r²SCAN run on PdSe (#216) (remark: doubtful: it includes the strain energy of another functional's geometry) finished: heat of formation = -0.1 eV per atom
r²SCAN run on MnGeO₃ ilmenite finished: hole effective mass m_h* harmonically averaged over directions = 2.507 m₀, maximum atom-resolved spin moment = 4.502 Bohr magnetons; vs experiment: ordered moment 4.6 μB (for Mn, 4.2 K, time-of-flight neutron powder diffraction)
PBE+U run on BiCrNi₂O₆ (#40) finished: heat of formation = -1.5 eV per atom
GGA-PBEsol run on alpha-Ta₂C (#164), -1.2% biaxial strain in the (0001) plane finished: ε_⊥ (normal to the (0001) plane) = 0.707 %
MACE-MPA-0 (machine-learned potential) run on Ti₅NbC₃N₃ (#156), -3% uniaxial strain along [1-100], other dimensions held finished: energy relative to the unstrained structure = 16.42 meV per atom, σ_uniaxial (tensile > 0) = -18.18 GPa
WC run on KYZr2O6 (P4/mmm) (remark: doubtful: it includes the strain energy of another functional's geometry) finished: heat of formation = -3.2 eV per atom
GGA-PBEsol run on ordered CuS₀.₅Se₀.₅ (#187) finished: atomic volume = 15 A^3/atom
MACE-MPA-0 (machine-learned potential) run on MoSiAs (#129) finished: Hill shear modulus = 82.38 GPa, Hill-averaged Young's modulus = 215.5 GPa, elastic stiffness coefficient c11 = 247.2 GPa, elastic stiffness coefficient c12 = 170.4 GPa, elastic stiffness coefficient c13 = 131.8 GPa, elastic stiffness coefficient c33 = 325.9 GPa
GGA-PBE run on ordered BaZr₀.₅Ti₀.₅O₃ (#123), +3% biaxial strain in the (001) plane (remark: doubtful) finished: electron band mass = 0.72 m₀
PET-OMAD-S (machine-learned potential) run on Ir₂Ag₂AlAs (#99) finished: heat of formation = -0.1 eV per atom
r²SCAN+rVV10 run on GeSb₂Se₂Te₂ (#166) finished: D(E) averaged from about 0.2 eV below to about 0.2 eV above E_F = 0.114 states/eV per atom
GFN1-xTB (tight binding) run on zinc-blende SiGe (F-43m) finished: atomic volume = 23 A^3/atom
DFT-LDA run on GeSe, nanosheet, +3% uniaxial strain along a shortest lattice vector, other dimensions held finished: hole effective mass m_h* harmonically averaged over directions = 0.172 m₀, energy relative to the unstrained structure = 6.478 meV per atom, σ_2D (uniaxial, tensile positive) = 1.688 N/m
GGA-PBEsol run on alpha-cristobalite SiO₂ finished: lowest zone-center optical phonon frequency (negative if imaginary) = 45.24 1/cm, average ε_∞ = 2.254; vs experiment: electronic permittivity 2.202 (along c)
GGA-PBEsol run on SnSiO4 (Cmmm), +2.25% shear strain between [100] and [010] finished: lowest zone-center optical phonon frequency (negative if imaginary) = 138.2 1/cm
GLLB-SC run on ordered PbTi₀.₅Hf₀.₅O₃ (#25) finished: calculated bandgap energy = 3.9 eV
GGA-PBEsol run on MoRu (Amm2) finished: heat of formation = 0.2 eV per atom
SevenNet-l3i5+D3(BJ) (machine-learned potential) run on ordered Ga₀.₅Al₀.₅P (#156), at 1 GPa finished: lowest zone-center optical phonon frequency (negative if imaginary) = 94.74 1/cm
GGA-PBE run on KInSn (#216) finished: longitudinal wave speed c_L in a polycrystal = 2.937 km s⁻¹, v_t (polycrystal) = 1.649 km s⁻¹, Θ_D (elastic) = 167.8 K
PET-MAD-S 1.6+D3(BJ) (machine-learned potential) run on 2H-WSe₂, +3% biaxial strain in the (0001) plane finished: energy relative to the unstrained structure = 25.19 meV per atom, average in-plane stress (tensile positive) = 6.113 GPa
r²SCAN+D3(BJ) run on CdS (#187) (remark: doubtful: so small a gap may close between the k-points) finished: calculated bandgap energy = 0.1 eV; vs experiment: CdS (P63mc): band gap 2.4 eV (295 K)
PBE0 run on ordered BaHf₀.₅Zr₀.₅O₃ (#166), on the lattice of Pb2HfZrO6 finished: calculated bandgap energy = 5.6 eV
HSE run on Hf₂PtS₅Se, nanosheet (remark: doubtful) finished: E_vac − E_VBM = 6.6 eV
r²SCAN run on PtSe2, sheet, +2.4% biaxial strain in its plane finished: conduction band minimum below the vacuum level = 4.5 eV